First-principles data

Task: estimate the HSE06 result for Ba2HfO4 (I4/mmm).
Answer: calculated direct gap Eg^dir 5.05 eV

Task: estimate the r2SCAN+rVV10 result for the lithium beryllium arsenide LiBeAs (P6_3/mmc, #194).
Answer: calculated direct gap Eg^dir 2.29 eV

Task: estimate the r2SCAN+U result for LiFeRuO4 (Imma).
Answer: calculated direct gap Eg^dir 0.06 eV

Task: estimate the r2SCAN result for K3Bi2(PO4)3 (P6_3/m, #176).
Answer: calculated direct gap Eg^dir 3.82 eV

Task: estimate the HSE06 result for the calcium cobalt oxide CaCo2O4 (P2_1/m, #11).
Answer: calculated direct gap Eg^dir 4.16 eV

Task: estimate the HSE06 result for SrCdSiS4 (I-4, #82).
Answer: calculated direct gap Eg^dir 3.41 eV

Task: estimate the HSE06 result for SbIF8 (P-1, #2).
Answer: calculated direct gap Eg^dir 3.95 eV

Task: estimate the r2SCAN+U result for Rb2UCl4F2 (C2/m, #12).
Answer: calculated direct gap Eg^dir 2.20 eV

Task: estimate the r2SCAN result for the potassium bismuth fluoride KBiF6 (R-3, #148).
Answer: calculated direct gap Eg^dir 4.14 eV

Q: What does r2SCAN give for the rubidium lithium indium fluoride Rb2LiInF6 (Fm-3m, #225)?
A: The calculated direct gap Eg^dir is 6.51 eV.

Task: estimate the HSE06 result for the lithium beryllium antimonide LiBeSb (P6_3mc, #186).
Answer: calculated direct gap Eg^dir 1.73 eV, crystallographic density Dx 4.58 g cm⁻³ and energy above the convex hull of competing phases 18 meV/atom

Q: What does HSE06 give for KCr(SeO4)2 (C2/m, #12)?
A: The calculated direct gap Eg^dir is 4.64 eV.

Q: What does HSE06 give for the rubidium gold fluoride RbAuF4 (P4/mbm, #127)?
A: The calculated direct gap Eg^dir is 4.71 eV.

Task: estimate the HSE06 result for the sodium copper sulfide NaCuS (P4/nmm, #129).
Answer: calculated direct gap Eg^dir 1.63 eV

Q: What does PBE0 give for Ba2SrWO6 (C2/m)?
A: The calculated direct gap Eg^dir is 5.26 eV, the crystallographic density Dx is 6.76 g cm⁻³ and the energy above the convex hull of competing phases is -40 meV/atom.

Q: What does r2SCAN give for the ytterbium bismuth oxide YbBiO4 (P2/c, #13)?
A: The calculated direct gap Eg^dir is 0.57 eV.

Q: What does HSE06 give for Th(TeO3)2 (P2_1/c, #14)?
A: The calculated direct gap Eg^dir is 5.06 eV and the calculated band-gap energy (incl. SOC) is 4.97 eV.

Task: estimate the r2SCAN result for Cu4NiSi2S7 (P1, #1).
Answer: calculated direct gap Eg^dir 0.27 eV

Task: estimate the r2SCANh result for La4O4Se3 (Amm2, #38).
Answer: calculated direct gap Eg^dir 2.46 eV, crystallographic density Dx 6.12 g cm⁻³ and energy above the convex hull of competing phases -35 meV/atom
Experiment gives it a band gap of 1.89 eV (diffuse reflectance) and a density of 6.19 g/cm³ (single crystal, directly measured density).

Q: What does r2SCAN give for the nickel manganese fluoride NiMnF8 (Imm2, #44)?
A: The calculated direct gap Eg^dir is 1.08 eV.

Q: What does HSE06 give for NaAu3Se2 (P-3m1)?
A: The calculated direct gap Eg^dir is 1.97 eV and the crystallographic density Dx is 7.58 g cm⁻³.

Q: What does r2SCAN+U+rVV10 give for K3Fe2Br2Cl7 (C2/m, #12)?
A: The calculated direct gap Eg^dir is 1.90 eV.

Task: estimate the HSE06 result for CsKGeI6 (I-4, #82).
Answer: calculated direct gap Eg^dir 0.78 eV

Task: estimate the HSE06 result for anatase TiO2.
Answer: calculated direct gap Eg^dir 3.99 eV
Measurements on it find a smallest direct gap of 3.5 eV (anatase).

Task: estimate the HSEsol result for Li2CdGeSe4 (Pmn2_1, #31).
Answer: calculated direct gap Eg^dir 2.47 eV, crystallographic density Dx 4.45 g cm⁻³ and energy above the convex hull of competing phases -23 meV/atom
As measured, Li2CdGeSe4 (Pna21) has a band gap of 2.5 eV (powder, diffuse reflectance). As measured, Li2CdGeSe4 (orthorhombic) has a density of 4.357 g/cm³ (X-ray density).

Task: estimate the HSE06 result for Lu2TeO6 (P4_2/mnm, #136).
Answer: calculated direct gap Eg^dir 4.70 eV, crystallographic density Dx 8.10 g cm⁻³ and energy above the convex hull of competing phases 52 meV/atom

Q: What does HSE06 give for Sb2O5 (C2/c, #15)?
A: The calculated direct gap Eg^dir is 2.36 eV.

Task: estimate the HSEsol result for the potassium lithium sulfide KLiS (P4/nmm, #129).
Answer: calculated direct gap Eg^dir 4.23 eV, crystallographic density Dx 2.07 g cm⁻³ and energy above the convex hull of competing phases -41 meV/atom

Task: estimate the HSE06 result for the copper rhenium nitride CuReN2 (P6_3/mmc, #194).
Answer: calculated direct gap Eg^dir 1.39 eV

Task: estimate the r2SCANh result for the lithium copper selenide Li5CuSe3 (P3m1, #156).
Answer: calculated direct gap Eg^dir 2.62 eV, crystallographic density Dx 3.59 g cm⁻³ and energy above the convex hull of competing phases 9 meV/atom

Q: What does HSE06 give for BeCO3 (P3121)?
A: The calculated direct gap Eg^dir is 8.25 eV, the crystallographic density Dx is 2.62 g cm⁻³ and the energy above the convex hull of competing phases is 49 meV/atom.

Q: What does PBE give for rhombohedral BiFeO3?
A: The calculated direct gap Eg^dir is 1.06 eV.